Computed values

Calculations on tetragonal lead titanium tin oxide PbTi2SnO6 (space group P4/mmm, No. 123) with PBEsol yield a directionally averaged hole effective mass (harmonic mean) of 0.386 m0.

Calculations on orthorhombic calcium lead zirconium oxide CaPb2Zr3O9 (space group Amm2, No. 38) with PBE yield a V/N of 14.9 Å³/atom.

Calculations on face-centered cubic Co (ferromagnetically ordered) with r²SCAN yield a magnetization M of 1.82 μB/atom. When Co (fcc, Fm-3m) is measured, the saturation moment per atom is 1.8 μB.

With HSE06@PBE, we obtain for antifluorite Rb2S (space group Fm-3m, No. 225) (pressure: 1.5 GPa) a theoretical electronic band gap of 3.04 eV.

With PBE, we obtain for tetragonal ordered Hf0.5Ti0.5Se2 (space group I-4m2, No. 119) a formation enthalpy of -1.03 eV per atom.

With optB88-vdW, we obtain for hexagonal ordered Mo0.5W0.5S2 (space group P-6m2, No. 187) (-2% equibiaxial strain in (0001)) an E(ε) − E(0) of 13.33 meV/atom and an avg. in-plane stress (+ = tension) of -5.967 GPa.

With GW (G₀W₀@PBE), we obtain for monoclinic Ti3SiO8 (space group P2/m, No. 10) a theoretical electronic band gap of 3.17 eV.

Calculations on In2ScAlN4 (space group Pm) with HSE06 yield a theoretical electronic band gap of 2.07 eV.

With optB88-vdW, we obtain for cubic cesium rubidium tin bromide CsRbSnBr6 (space group F-43m, No. 216) a theoretical min. direct gap of 0.696 eV.

Calculations on tetragonal silver gallium sulfide AgGaS2 (space group I-42d, No. 122) (in the unit cell of AgGaSe2) with MACE-MPA-0 (machine-learned potential) yield an elastic tensor component C44 of 25.98 GPa, a ν (Hill average) of 0.220, a polycrystalline longitudinal sound velocity of 3.649 km/s, a shear sound speed (polycrystalline) of 2.186 km/s and a Debye temperature from elastic constants of 243.5 K. In experiments on unstrained AgGaS2 (I-42d), the C44 is 24.9 GPa (average of published measurements), the Poisson's ratio is 0.37 and the Debye temperature is 255 K (T → 0 K).

Calculations on orthorhombic GeSi2N4 (space group Imma, No. 74) (+1.6% equibiaxial strain in (001)) with GFN1-xTB (tight binding) yield a V/N of 9.6 Å³/atom.

With PW91, we obtain for GeTe (space group F-43m) a formation enthalpy of 0.16 eV per atom. In the lab, GeTe (R3m) shows a formation enthalpy of -0.2565 eV/atom (powder, 298 K).